Computed values

Crystal & Symmetry & System & Functional & Result & experiment \\
\hline
Ti$_{3}$Pt$_{2}$NiSi$_{3}$ (titanium platinum nickel silicide) & P3m1, #156 & - & DFT (r2SCAN) & calculated direct band gap 1.403 eV & - \\
YNbO4 & P-4m2 & - & hybrid DFT (HSE06) & calculated direct band gap 3.470 eV & YNbO4 (C2/c): optical gap = 4.3 eV (luminescence excitation spectrum) \\
wurtzite-kesterite Cu$_{2}$ZnSiS$_{4}$ & - & -0.5% uniaxial strain along [100] & vdW-DF-cx & calculated direct band gap 2.005 eV & unstrained Cu2ZnSiS4 (wurtz-stannite, Pmn21): smallest direct gap = 3.32 eV (300 K) \\
BaNiO3 & P63mc & (0001) in-plane biaxial strain of +2.25%, no out-of-plane cell relaxation & hybrid DFT (HSE06) & calculated direct band gap 3.172 eV & - \\
LaSH & P-6m2 & - & hybrid DFT (HSE06) & calculated direct band gap 3.357 eV & - \\
Rb$_{2}$CdGeSe$_{4}$ & I$\bar{4}$, #82 & +3% shear strain between [100] and [001] & DFT (PBEsol) & calculated direct band gap 1.464 eV & - \\
Cs2ScAgF6 & Fm-3m & - & hybrid DFT (HSE06) & calculated direct band gap 5.912 eV; hole effective mass m$_{h}$* harmonically averaged over directions 2.539 m_e & - \\
HgZnSeTe & P3m1, #156 & - & hybrid DFT (HSE06) & calculated direct band gap 0.203 eV & - \\
β-InSe & P63/mmc & started as P63/mmc & DFT-LDA & calculated direct band gap 0.216 eV & band gap = 1.28 eV \\
AgAlS2 & R-3m & - & DD-r2SCANH+SOC & calculated direct band gap 3.588 eV & AgAlS2 (I-42d): band gap = 3.13 eV (single crystal, room-temperature gap) \\
Ba$_{4}$AgAuO$_{6}$ (barium silver gold oxide) & Cmcm, #63 & - & sX-LDA & calculated direct band gap 2.926 eV & - \\
YWN3 & P21/m & - & MS2 & calculated direct band gap 1.558 eV & - \\
Cd5SeTe4 & I-4 & - & DFT (r2SCAN) & calculated direct band gap 1.094 eV & Cd5SeTe4 (alloy, F-43m): band gap = 1.43 eV (photoluminescence) \\
ordered Mg$_{0.5}$Zn$_{0.5}$Se & P$\bar{6}$m2, #187 & - & HSE03 & calculated direct band gap 0.831 eV & - \\
NaNbO$_{2}$ (sodium niobium oxide) & P$\bar{6}$m2, #187 & - & HISS+SOC & calculated direct band gap 2.859 eV; hole effective mass m$_{h}$* harmonically averaged over directions 0.696 m_e; Voigt–Reuss–Hill shear modulus 91.11 GPa; aggregate Young's modulus Y (VRH) 231.4 GPa; elastic tensor component C$_{11}$ 419.1 GPa; elastic tensor component C$_{12}$ 122.9 GPa & - \\
RbCdSbCl$_{6}$ & P312, #149 & - & ωB97X & calculated direct band gap 8.811 eV & - \\